intermetallic TiNbAl (space group #194) was studied in PET-MAD-S 1.6 (machine-learned potential) (remark: without LO-TO splitting), where its top zone-centre optical mode equals 360 cm⁻¹. Within optB88-vdW, Na2InRhCl6 (space group R3) (remark: doubtful: it includes the strain energy of another functional's geometry) is found to have a heat of formation of -1.28 eV/atom. Within WC, NaLi2AuI4 (space group I-42m) is found to have a minimum optical phonon frequency ω_min at the Γ point (imaginary modes negative) of 11.05 cm⁻¹. Ta2Nb4C3 (space group P-3m1) was studied in DFT-r2SCAN, where its V/N equals 14.0 Å^3/atom. Within SevenNet-l3i5 (machine-learned potential), Mg2Cd2Zn2Se3S3 (space group P1) is found to have a V/N of 24.9 Å^3/atom. Within SG4, LiNi2P2 (space group I4/mmm) (+4.5% biaxial strain in the (001) plane, other dimensions held) (remark: without LO-TO splitting) is found to have a top zone-centre optical mode of 410 cm⁻¹. silver tetrachloroaurate (space group #15) (ε_biax = -1% in the (001) plane) was studied in PBEsol+D3(BJ), where its theoretical direct gap E_g,dir equals 0.528 eV. Sr2SH2 (space group #164) was studied in DFT-PBEsol, where its hole effective mass (harmonic mean over directions) equals 0.530 mₑ, its G_H equals 28.78 GPa, its Young's modulus (Voigt–Reuss–Hill average) equals 71.13 GPa, its elastic stiffness constant C11 equals 79.67 GPa and its elastic stiffness constant C12 equals 23.49 GPa. Within PET-MAD-S 1.6 (machine-learned potential), intermetallic Sc2GaAl3 (space group #166) is found to have a minimum optical phonon frequency ω_min at the Γ point (imaginary modes negative) of 134.3 cm⁻¹. intermetallic MgPt2Al (space group #123) was studied in DFT-HSE06, where its θ_D from elastic constants equals 326.2 K. Within DFT-HSE06, barium triselenide (space group #113) (at 0.5 gigapascals) is found to have a theoretical direct gap E_g,dir of 2.024 eV. When BaSe3 (P-421m) at ambient pressure is measured, the smallest direct gap is 1.7 eV (powder, optical absorption edge). ZrCu2Zn (space group Fm-3m) was studied in rMS-RPBEl, where its V/N equals 14.7 Å^3/atom. In experiments on it, the volume is 14.75 Å³/atom (diffraction).